Formula, Symmetry, System, Functional, Remark, Result, measured
TiS3, P21/m, "freestanding sheet, thickness 1 layer", DFT-PBEsol, -, valence band maximum below the vacuum level 5.40 eV, -
orthorhombic perovskite BaZrS3, -, -, PET-OMAD-S (machine-learned potential), -, volume 24.4 Å3/atom, -
Bi2Te3, R-3m, "freestanding sheet, 2-layer", PBE+D3, -, cleaving energy 0.38 J m⁻², -
(111)-oriented B32 LiCd surface, -, 15.5 Å slab, WC, -, calculated band-gap energy 0.00 eV, -
rock-salt PbSe, Fm-3m, -, hybrid DFT (HSE06), -, calculated largest spacing between adjacent energy levels near the Fermi level 0.864 eV; calculated electronic gap between occupied and empty levels 0.864 eV, "band gap 0.27 eV (cubic, 300 K)"
(100)-oriented MnP-type IrSi surface, Pnma, 11.1 Å slab, rev-vdW-DF2, -, WF 5.22 eV, IrSi (Pnma): work function 5.08 eV (photoemission in UHV)
TaVO5, P2/m, -, HSEsol, -, calculated band-gap energy 2.12 eV, -
(10-10)-oriented CoNi2Al3 surface, P-3m1, 14.0 Å slab, MEAM (force field), -, E_surf 1.60 J m⁻², -
MgSc2S4, I41/amd, "Ti atom occupying a Sc lattice site (Ti_Sc), 1 of 8 replaced", DFT (r2SCAN), -, total magnetization of the cell 0.996 μ_B; maximum local spin moment 0.824 μ_B, -
rock-salt ScN, Fm-3m, -, DFT-PBEsol, -, cell length a 4.465 angstrom; density 4.399 g cm⁻³; average distance from each atom to its closest neighbor 2.233 angstrom; mean Sc–neighbor distance (6 nearest neighbors) 2.233 angstrom, "a = 4.505 Å (NaCl type), density 4.21 g/cm³ (B1)"
In2Ga2Se3Te, P1, "neutral Se on the Te site (Se_Te), +1% biaxial epitaxial strain on (100) (ordered-phase indexing), 32-atom simulation cell, elemental phases as reference", DFT (LDA), doubtful: it includes the strain energy of another functional's geometry, E_form -0.36 eV, -
MgZnSi2O6, R3, -, DFT-PBE, doubtful, directionally averaged hole effective mass (harmonic mean) 2.314 m0, -
LiFeAs, -, "(100)-cut slab, ≈8 Å thick, Li → Ag substitution at the outermost Li sites", DFT (LDA), -, net magnetic moment μ 0.48 Bohr magnetons per atom, -
demicheleite-(I) (BiSI), Pnma, "(010) slab, 6.2 Å slab", DFT-PBEsol, -, calculated band-gap energy 1.37 eV, bulk BiSI (Pnma): band gap 1.59 eV
Mg3ZnO4, C2/m, "(010) surface, 4.5 Å film", DFT-PBEsol, -, valence band maximum below the vacuum level 4.31 eV, -
GaBNSb, R3m, "(11-20) surface, 5.2 Å film", DFT-PBEsol, -, average distance from each atom to its closest neighbor 1.777 angstrom; height difference between the highest and lowest nuclei in the film 4.232 angstrom; smallest interatomic separation 1.388 angstrom, -
Se, C2, -, PBE+D3(BJ), -, volume 24.4 Å3/atom, "Se (P21/c): volume 29.81 Å³/atom (299 K, diffraction)"
(101)-oriented Ba3In2O6 surface, I4/mmm, 4.1 Å slab, MACE-MPA-0+D3(BJ) (machine-learned potential), -, E_surf 0.87 J m⁻², -
(11-20)-oriented delafossite AgRhO2 surface, R-3m, 9.3 Å slab, hybrid DFT (HSE06), -, valence band maximum below the vacuum level 5.43 eV, -
(010)-oriented WMoO5 surface, Amm2, 5.6 Å slab, DFT-PBEsol, -, WF 3.62 eV, -
Bi2Sb4Te9, Cm, -, r2SCAN+D3(BJ), -, mean interlayer d-spacing 10.38 angstrom, -
In4Ga4As6SbP, Pm, -, RPBE+D3, doubtful: it includes the strain energy of another functional's geometry, ΔEf -0.25 eV/atom, -
Hf5TiN6, P-3m1, -, DFT-PBE, -, ΔEf -1.74 eV/atom, -
(010)-oriented Y2ScInN4 surface, Cm, 8.4 Å slab, optB88-vdW, -, calculated band-gap energy 0.84 eV, -